First-principles data

Ba5Au2O8 in #139 was studied in r2SCAN+rVV10, where its mean atomic volume equals 17.3 Å^3/atom.
Experiment gives unstrained TiO (Fm-3m) a volume of 9.11 Å³/atom (diffraction). TiO in P-62m (+3% biaxial strain in the (0001) plane) was studied in rSCAN, where its mean atomic volume equals 10.7 Å^3/atom.
BAl2N3 in #36 was studied in DFT (LDA), where its mean atomic volume equals 8.6 Å^3/atom.
Within DFT-PBEsol, Ba2ZrSnO6 in #225 is found to have a mean atomic volume of 14.3 Å^3/atom.
Within OFR2, Mg2HgZnS4 in #160 is found to have a mean atomic volume of 22.3 Å^3/atom.
Within mBEEF, MgYPt4 in #216 is found to have a mean atomic volume of 17.3 Å^3/atom.
TaNbCo6Al4 in I4/mmm was studied in TM, where its mean atomic volume equals 12.1 Å^3/atom.
Within DFT-PBEsol, WTiSi3C5 in #156 (-0.8% uniaxial deformation along [11-20]) is found to have a mean atomic volume of 11.3 Å^3/atom.
Within DFT-PBEsol, MnFeIrSn in #47 is found to have a mean atomic volume of 14.4 Å^3/atom.
AgNCO in Cmcm (-2% biaxial strain in the (100) plane) was studied in rVV10, where its mean atomic volume equals 15.6 Å^3/atom.
Within DFT-PBEsol, Ta2RuNi in P4/mmm is found to have a mean atomic volume of 14.7 Å^3/atom.
Mo3S4SeTe in #8 (4 GPa) was studied in r2SCAN+D3(BJ), where its mean atomic volume equals 18.3 Å^3/atom.
Within DFT (r2SCAN), Al2AsSb in #160 (+0.5% uniaxial deformation along [11-20]) is found to have a mean atomic volume of 26.2 Å^3/atom.
Within SevenNet-l3i5 (machine-learned potential), SrCu3O4 in #123 is found to have a mean atomic volume of 13.8 Å^3/atom.
Within SCAN+rVV10, LaAg2Al2 in #139 (under biaxial strain of -1.5% in the (110) plane) is found to have a mean atomic volume of 20.7 Å^3/atom.
Within SevenNet-0 (machine-learned potential), Fe6ZnGe in #123 (under biaxial strain of -1.6% in the (001) plane) is found to have a mean atomic volume of 12.1 Å^3/atom.